Compound	Space group	System	Theory	Remark	Result	expt.
Hf2SnSiO8	I-4m2, tetragonal	Zr dopant on a Hf site (4-fold site), on 1 of 4 sublattice sites	PBE0@PBE	-	computed largest Eg near the Fermi energy 6.117 eV; computed E_LUMO − E_HOMO 6.117 eV	-
L10 NiPd	P4/mmm	(110) surface, 5.7 Å film	PBEsol	-	work function φ 5.0 eV	-
tantalum (Ta)	Im-3m, cubic	(110) surface, thickness t = 9.3 Å	r²SCAN+rVV10	-	work function φ 5.0 eV	work function 4.74 eV (single crystal, (110) face, value recommended in a review of measurements)
KFeCl3	Pnma, orthorhombic	-	LDA	doubtful: it includes the strain energy of another functional's geometry	heat of formation -1.5 eV per atom	-